{"compound": "Y2S3", "space_group": "Pnma", "method": "HSE06", "calculated E_g (direct) [eV]": 1.41, "measured": "Y2S3 (monoclinic, P21/m): band gap = 2.58 eV"}
{"compound": "LiAlSi", "space_group": "F-43m", "method": "HSE06", "calculated E_g (direct) [eV]": 2.29}
{"compound": "hexagonal BaCdOSe", "space_group": "P63mc", "method": "HSE06", "calculated E_g (direct) [eV]": 2.66}
{"compound": "tetragonal Ac2PoO2", "space_group": "I4/mmm", "method": "HSE06", "calculated E_g (direct) [eV]": 2.61}
{"compound": "tetragonal InPS4", "space_group": "I-4", "method": "HSE06", "calculated E_g (direct) [eV]": 3.60, "measured": "band gap = 3.44 eV"}
{"compound": "monoclinic K2CeO3", "space_group": "C2/m", "method": "HSE06", "calculated E_g (direct) [eV]": 4.22}
{"compound": "tetragonal KLiBeS2", "space_group": "I-4m2", "method": "HSE06", "calculated E_g (direct) [eV]": 4.23}
{"compound": "InGaS3", "space_group": "P-3m1", "method": "HSE06+D3", "calculated E_g (direct) [eV]": 1.69, "crystal density [g/cm3]": 4.33, "decomposition energy (negative if stable) [meV/atom]": 37, "measured": "InGaS3 (P61): band gap = 2.73 eV (imaging spectroscopic ellipsometry)"}
{"compound": "La2TiTeS4", "space_group": "Pnma", "method": "HSE06", "calculated E_g (direct) [eV]": 1.92}
{"compound": "trigonal Li2ThN2", "space_group": "P-3m1", "method": "HSE06", "calculated E_g (direct) [eV]": 3.46}
{"compound": "rhombohedral sodium lanthanum oxide", "space_group": "R-3m", "method": "HSE06", "calculated E_g (direct) [eV]": 5.85}
{"compound": "rhombohedral Ba2Mg(BO3)2", "space_group": "R-3m", "method": "r2SCAN", "calculated E_g (direct) [eV]": 5.62}
{"compound": "monoclinic Li3GaGeO5", "space_group": "C2/m", "method": "HSE06", "calculated E_g (direct) [eV]": 5.91}
{"compound": "orthorhombic UTiO5", "space_group": "Pbcm", "method": "HSE06", "calculated E_g (direct) [eV]": 2.41}
{"compound": "Ba2MgTeO6", "space_group": "Fm-3m", "method": "r2SCAN", "calculated E_g (direct) [eV]": 2.91}
{"compound": "α-zinc dichloride", "method": "HSE06", "calculated E_g (direct) [eV]": 5.49}